Calculated properties

| Compound | Symmetry | Case | experimental value | Theory | Remark | Result |
|---|---|---|---|---|---|---|
| Li2HgSiO4(001) slab | I-42m | - | - | r²SCAN+rVV10 | - | semilocal electron affinity χ = E_vac − E_C 2.83 eV; E_vac − E_VBM (semilocal DFT) 4.50 eV |
| Ti3SnO8 | P2 | - | - | r²SCAN+rVV10 | - | shear modulus G 93 GPa; Young's modulus 246 GPa |
| thorium (Th) | Fm-3m | (111) face | Th (Fm-3m): work function 3.3 eV (polycrystal) | DFT (r2SCAN) | - | work function φ 3.52 eV |
| LiTaTeO6 | R3 | - | - | DFT-PBEsol | - | bulk modulus K 114 GPa |
| chalcopyrite MgGeSb2 | - | - | - | r²SCAN+rVV10 | - | formation enthalpy -0.11 eV atom⁻¹ |
| huttonite (thorium silicate) | - | - | density 7.2 g/cm³ (β, monazite type (huttonite), synthetic, from α-ThSiO4 at 1400 C) | DFT (r2SCAN) | - | volumetric mass density 7.21 g cm⁻³; formation energy with respect to competing phases 13 meV/atom; E_coh 7.28 eV atom⁻¹ |
| Ca2LaO2(AsO4) | Cmc2_1 | ISPIN = 1 | - | DFT (r2SCAN) | - | volumetric mass density 4.40 g cm⁻³; E_coh 5.68 eV atom⁻¹ |
| rubidium calcium bromide (RbCaBr3) | Pnma | - | - | r²SCAN+rVV10 | - | total magnetic moment per atom 0.00 μB per atom |
| ScTa2O6 | P2_1/c | ISPIN = 1 | - | r²SCAN+rVV10 | - | V/N 11.8 A^3/atom |
| Cu2MgGeSe4(001) slab | I-42m | - | - | r²SCAN+rVV10 | - | semilocal electron affinity χ = E_vac − E_C 4.41 eV; E_vac − E_VBM (semilocal DFT) 4.90 eV |
| Sr2Mg(BO3)2 | C2/m | - | - | r²SCAN+U, at the ground state's structure | - | estimated depth of the Ce³⁺ 5d level below the conduction band edge 1.58 eV |
| ScW2(211) slab | Fd-3m | - | - | DFT (r2SCAN) | - | surface energy σ 2.65 J/m2 |
| Bi2In2Se5 | P-3m1 | temperature: 300 | - | Boltzmann equation in PET-MAD, on a structure that the potential relaxed and DFT didn't | - | coherence (tunnelling) conductivity normalised to total κ_L at room temperature (BTE, MLIP force constants) 3.45 %; relative contribution of four-phonon processes to the scattering of heat-carrying modes at room temperature, from the Boltzmann transport equation with a machine-learned potential 8.3 %; mean free path above which phonons carry half of the heat at room temperature (Boltzmann transport, machine-learned potential) 34.3 nm; 300 K lattice thermal conductivity (LTC) along a from the Peierls–Boltzmann equation using a machine-learned potential 4.51 W m-1 K-1; lattice thermal conductivity along the b axis at room temperature from the Boltzmann transport equation with a machine-learning potential 4.51 W m-1 K-1; κ_L along c at room temperature (MLIP-BTE) 0.44 W m-1 K-1 |
| GaAl7O12 | R-3 | Zn on Ga's site | - | the study of a defect (r²SCAN, against HSE06's band edges, with one trapped carrier's self-interaction removed) | - | formation energy of the defect with the Fermi level at mid-gap, under growth conditions that favour it 0.24 eV |
| Sr2GeTe2Se2 | P2_1/m | - | - | r²SCAN+rVV10 | - | bulk modulus K 33 GPa |
| Ruddlesden-Popper Ca4Ti3O10 | - | - | - | r²SCAN+U | - | V/N 11.7 A^3/atom |
| niobium ditelluride (NbTe2) | R3m | - | - | r²SCAN+rVV10 | the magnetic order is undecided | largest local moment 0.61 μ_B; magnetization 0.12 T; absolute DOS spin polarization at E_F 52 %; energetic preference for ferromagnetism over the lowest-lying alternative ordering 1 meV per magnetic atom |
| ZnGa2GeN4 | I-42m | - | ZnGa2GeN4 (alloy, P63mc): band gap 3.02 eV | DD-r²SCANH with spin-orbit coupling | - | computed bandgap 3.38 eV |
| Pd4Ag7Au | P-1 | pair: Ag Pd | - | a learned potential | - | lowest two-atom swap energy from a machine-learned potential (MLIP-relaxed cells, no DFT relaxation) -0.05 eV; energy above the parent crystal of the most favorable other chemical ordering, from a machine-learning interatomic potential in cells optimized by it and not by DFT (smallest cells, or any if clearly below the parent) -10 meV/atom |
| Hf6Pd7Ga16 | Fm-3m | - | - | DFT (r2SCAN) | - | formation enthalpy -0.55 eV atom⁻¹ |
| AuO(100) slab | C2/m | - | - | r²SCAN+rVV10 | - | surface energy σ 0.32 J/m2 |
| MoAlB MAB phase | - | - | - | DFT (r2SCAN) | - | total magnetic moment per atom 0.00 μB per atom |
| Hf2Zr2Al3 | P6/mmm | - | - | DFT (r2SCAN) | - | bulk modulus K 116 GPa |
| LiPr2Zn16(0001) slab | R3m | - | - | DFT (r2SCAN) | on the PrZn3 side of (0001), C next to Pr, H to Pr and Zn | energy barrier for CH4 dissociation from the molecularly adsorbed state (r²SCAN) 1.56 eV; dissociative adsorption barrier of gas-phase CH4 (r2SCAN) 1.309 eV; E_ads(dissociated CH4, adjacent fragments, r2SCAN) 0.89 eV; transition-state (TS) energy for CH4 splitting at the r2SCAN level 1.31 eV |